DFT-r2SCAN predicts that CdGeP2 chalcopyrite has a volume of 22.5 Å³ per atom. In the lab, it shows a volume of 22.15 Å³/atom (diffraction).

r2SCAN+rVV10 gives InPb2Bi in P4/mmm a density of 10.22 g/cm³, an energy above competing phases of 45 meV/atom, a cohesive energy of 2.81 eV/atom and a states at Fermi level of 0.43 per eV per atom.

r2SCAN+rVV10 predicts that Li2PbBi in Fm-3m has a least plasma energy over polarisations of 8.64 eV, a share of sunlight that a flat surface absorbs of 10 %, a plasmonic quality −ε1/ε2 at 800 nm of 3.12 and a ratio of the second-greatest to the greatest of the three principal plasma energies of 1.

DFT-r2SCAN gives ScTaO3F2 in Pc a theoretical band gap of 3.39 eV.